half-Heusler LuNiSb (F-43m): calculated and measured properties

Longitudinal speed of sound
- calculated, SevenNet-0 (machine-learned potential): 3.915 km/s
- calculated, AM05+U: 4.346 km/s
- calculated, DFT (PBE): 4.311 km/s
- calculated, PET-OMAD-S (machine-learned potential): 4.259 km/s
- calculated, PET-OMat-S (machine-learned potential): 4.453 km/s
- calculated, r2SCAN meta-GGA: 4.49 km/s
- calculated, PET-OMat-S+D3(BJ) (machine-learned potential): 4.457 km/s
- calculated, DFT (PBEsol): 4.451 km/s
- experiment: 4.5 km/s (polycrystal, 295 K, ultrasonic pulse measurement)

Volume
- calculated, PBE+U: 20.17 Å³/atom
- calculated, DFT (PBEsol): 19.71 Å³/atom
- calculated, BLYP: 21.51 Å³/atom
- calculated, DFT-LDA: 18.97 Å³/atom
- calculated, r2SCAN meta-GGA: 20.1 Å³/atom
- calculated, PET-OMat-S (machine-learned potential): 20.4 Å³/atom
- calculated, SevenNet-0 (machine-learned potential): 20.53 Å³/atom
- calculated, LAK: 20.9 Å³/atom
- calculated, WC: 19.68 Å³/atom
- calculated, r2SCAN+rVV10: 19.84 Å³/atom
- calculated, optB86b-vdW: 20.11 Å³/atom
- calculated, DFT (PBE): 20.63 Å³/atom
- calculated, MS2: 19.49 Å³/atom
- calculated, PET-OMat-S+D3(BJ) (machine-learned potential): 19.66 Å³/atom
- experiment: 20.04 Å³/atom (diffraction)

Hole mobility at 300 K
- calculated, AMSET without the carriers' screening of phonons (r2SCAN's bands fitted to HSE06's, with spin-orbit coupling): 574 cm²/(V s)
- experiment: 107 cm²/(V s) (polycrystal, 300 K, Hall mobility, Hall coefficient and conductivity)